Computed values

We ran GGA-PBE on P2 Ru1 W1 (Pmn21, no. 31) (+1.5% shear, axes [100] and [001]) and found that its D(E) averaged from about 0.2 eV below to about 0.2 eV above E_F is 0.610 states/eV per atom.
When B2 PtAl (+1.5% (001) biaxial strain) is calculated with GGA-PBE, the D(E) averaged from about 0.2 eV below to about 0.2 eV above E_F is 0.351 states/eV per atom, the total energy per atom referenced to zero strain is 1.807 meV per atom and the average of the two in-plane principal stresses (tension taken as positive) is 0.248 GPa.
We ran rigid-ion Morse (force field) on Ba2 O6 Sn1 Zr1 (P4/mmm, no. 123) (P4/mmm ordering, 67% unlike pairs) and found that its energy relative to the ordered Fm-3m structure is 1.175 meV per atom.
We ran GGA-PBE on Hf1 N3 Zr2 (I4/mmm, no. 139) and found that its heat of formation is -1.8 eV per atom.
When Au3Sb4Sn2 (P-3m1) is calculated with PET-OMat-S (machine-learned potential), the C11 is 80.27 GPa, the C12 is 73.21 GPa, the C13 is 69.15 GPa, the C33 is 87.45 GPa and the C44 is 6.82 GPa.
We ran GGA-PBE on ordered Ga0.75Al0.25N (Amm2, no. 38) and found that its hole eff. mass (directional harmonic avg.) is 0.445 m_e.
When GaAl2As3 (I-4m2) is calculated with GGA-PBE, the calculated VBM–CBM gap is 1.1 eV.
When WP2 (C2/m) (-0.5% biaxial strain in the (010) plane) is calculated with GGA-PBEsol, the lattice constant a is 8.425 Å, the b-axis length is 3.161 Å, the unit-cell edge length c is 7.415 Å, the density is 9.473 g/cm³, the average nearest-neighbor distance is 2.373 Å and the shortest W–X distance (X in the first shell) is 2.447 Å. Experiment gives WP2 (alpha, monoclinic OsGe2-type, C2/m) a = 8.49, b = 3.162, c = 7.456 Å (single crystal, single-crystal X-ray diffraction, on the paper's own axes). Experiment gives unstrained WP2 (α, C2/m) a density of 9.3 g/cm³.
When Mo1 S3 Se1 V1 (P3m1, no. 156) (-0.75% [1-100] uniaxial strain) is calculated with PBE+D3(BJ), the calculated VBM–CBM gap is 0.0 eV.
We ran GFN1-xTB (tight binding) on wurtzite BN (+1% (0001) biaxial strain) and found that its total energy per atom referenced to zero strain is 3.821 meV per atom and its average of the two in-plane principal stresses (tension taken as positive) is 10.16 GPa.
We ran GGA-PBEsol on Cu2In2S3Se (C2) (+0.5% uniaxial strain along [010]) (remark: without LO-TO splitting) and found that its maximum zone-center phonon frequency (no LO-TO splitting) is 310 1/cm.
We ran MACE-MPA-0 (machine-learned potential) on N6 Nb1 Ti5 (P-3m1, no. 164) and found that its C44 is 195.1 GPa, its Poisson's ratio (Voigt–Reuss–Hill average) is 0.248, its polycrystalline longitudinal sound velocity is 8.869 km/s, its transverse acoustic velocity v_T in polycrystalline form is 5.133 km/s and its θ_D from the mean sound velocity is 794.1 K.
We ran GGA-PBE on Au (Im-3m) and found that its D(E) averaged from about 0.2 eV below to about 0.2 eV above E_F is 0.290 states/eV per atom, its C11 is 131.9 GPa, its C12 is 141.3 GPa and its C44 is 55.54 GPa.
We ran GGA-PBEsol on Ge1 Mn1 O6 Sr2 (P-3m1, no. 164) (pressure: 4.5 GPa) (remark: not the ground state) and found that its conduction-band effective mass is 1.76 m_e.
We ran r²SCAN on Al1 In1 O3 (P63/mmc, no. 194) (+1% (10-10) biaxial strain) and found that its mean atomic volume is 11 Å3/atom.
When Bi2 Gd1 Y1 (R-3m, no. 166) is calculated with PET-OMat-S (machine-learned potential), the heat of formation is -0.9 eV per atom.